Calculated properties

Be3 Fe1 in P63/mmc
functional: DFT (r2SCAN)
largest atomic magnetic moment: 1.92 μ_B
magnetization: 0.61 T
abs(P(E_F)): 39 %
min(E_non-FM) − E_FM: 39.7 meV per magnetic atom

GaAlSb2 in R3m
functional: r2SCAN+rVV10
computed E_P at the smallest direct gap: 8.76 eV
computed offset of the absorption edge above E_g: 0.17 eV

Li3 Pd2 Tl1 in P4/mmm
functional: DFT-PBE
formation energy from the elements: -0.4 eV per atom

Li3 Nd1 Sb2 in P-3m1
functional: PBEsol, harmonic
PBEsol average force constant of antimony: 90 N/m

Ca1 I2 Sb1 in P-3m1
functional: r2SCAN with independent particles and HSE06's gap
polarization-dependent absorption edge shift: 0.03 eV

As2 Ga4 P1 Sb1 in I-42m
functional: DD-RSH-CAM with spin-orbit coupling
computed DD-RSH-CAM E_g(min. direct) − E_g(fundamental): 0.00 eV

Ba1 Cu2 S2 in P-3m1
functional: r2SCAN+rVV10
theoretical density: 5.52 g/cm3
energy above the convex hull of competing phases: 90 meV per atom
cohesion energy: 4.38 eV per atom

LiGaCl4 in P21/c
functional: r2SCAN+rVV10
formation energy from the elements: -1.7 eV per atom

K3 S1 Sb1 Se3 in Cmc21
functional: r2SCAN+rVV10
computed electronic band gap: 1.9 eV

chalcopyrite ZnSiAs2
functional: r2SCAN, of the electrons alone, at long wavelengths
linear birefringence: 0.032
RI: 3.310
experimental value: refractive index 3.19 (chalcopyrite, at 10600 nm)

Bi1 N3 W1 in R3c
functional: DFT (r2SCAN)
total magnetic moment per atom: 0.0 μB/atom

Y3Os8B6 in Fmmm
functional: r2SCAN+rVV10, for the best-conducting or the mean polarisation
remark: above a zero of ε1 at 1.60 eV that is too damped to count
energy of the lowest-lying plasmon mode for the most conducting or the mean polarization: 21.78 eV

B3 Bi1 O6 in R3
functional: DFT (r2SCAN)
formation energy from the elements: -2.3 eV per atom

H1 Na1 Pd3 in Pm-3m, compare: mixture
functional: RPBE against the same mixture
energy above the competing-phase mixture (RPBE): 49 meV per atom

alpha-AgVO3
functional: DFT (r2SCAN)
formation energy from the elements: -1.8 eV per atom

calcite (CaCO3)
functional: hybrid DFT (HSE06)
total magnetic moment per atom: 0.0 μB/atom

Ba1 Bi2 Ca1 Li2 in P-3m1
functional: hybrid DFT (HSE06)
computed electronic band gap: 0.7 eV

TlF in Imm2
functional: r2SCAN+rVV10
total magnetic moment per atom: 0.0 μB/atom

LiSbS2 in C2/c
functional: DFT (r2SCAN)
total magnetic moment per atom: 0.0 μB/atom

Ni2 Ta1 Te2 in C2/m
functional: r2SCAN+rVV10
free-carrier plasma frequency along the direction where it is highest: 3.67 eV
average in-plane plasma frequency: 3.06 eV

Ca1 S4 Sb2 in R-3m
functional: r2SCAN+rVV10
energy separation between the highest and second-highest valence bands at the VBM k-point: 1.46 eV
minimum energy separation to the next conduction band for states near the CBM: 0.26 eV
minimum energy spacing between the highest and second-highest valence bands near the band edge: 0.40 eV
average effective mass of the heavier carrier: 1.28 m_e

tetragonal AgI
functional: r2SCAN+rVV10
formation energy from the elements: -0.3 eV per atom
experimental value: AgI (hexagonal, P63mc): formation enthalpy -62 kJ/mol (298 K)

Ge2 Ni2 Tb1 in P4/nmm
functional: a learned potential, Reuss's bound at 300 K, on a structure that the potential relaxed and DFT didn't
MLIP-predicted bulk modulus (Reuss average) at 300 K: 126.6 GPa

Ca1 Zn3 in P63/mmc
functional: DFT-PBE
total magnetic moment per atom: 0.0 μB/atom

S5 Y4 in I4/m
functional: DFT (r2SCAN)
lowest plasma energy ħω_p over all polarisations: 3.52 eV
solar absorptance α_s (flat surface): 55 %
visible light transmittance of a film 200 nm thick: 16 %

Mg2 Ni1 Pd1 in Fm-3m, wavelength: 633, thickness: 10
functional: PBEsol, for the best-conducting or the mean polarisation
energy of the lowest-lying plasmon mode for the most conducting or the mean polarization: 14.05 eV

Au1 Pt1 Sb2 Sc2 in P-4m2
functional: DFT (r2SCAN)
formation energy from the elements: -1.0 eV per atom

Fe1 H8 Zr3 in Pm-3m
functional: DFT (r2SCAN)
largest atomic magnetic moment: 2.71 μ_B
magnetization: 0.00 T
abs(P(E_F)): 0.0 %
min(E_non-FM) − E_FM: -32.8 meV per magnetic atom

Li1 N2 Ta1 in R-3m
functional: DFT (r2SCAN)
DOS effective mass of electrons m_de: 1.47 m_e
lightest principal electron mass: 0.49 m_e
largest principal value of the conduction-band effective mass tensor: 0.83 m_e
energy separation to the next conduction band at the CBM: 3.30 eV
hole density-of-states effective mass: 3.62 m_e
hole effective mass in the lightest direction: 0.81 m_e

Ir2 S4 Zn1 in Fd-3m
functional: r2SCAN+rVV10
static dielectric constant ε_0: 12

ZnO in P42/mnm
functional: DFT (r2SCAN)
volume: 12 Å^3/atom
experimental value: ZnO (P63mc): volume 11.90 Å³/atom (293 K, diffraction)

Bi1 Li1 Sr1 in P63/mmc
functional: r2SCAN+rVV10
total magnetic moment per atom: 0.0 μB/atom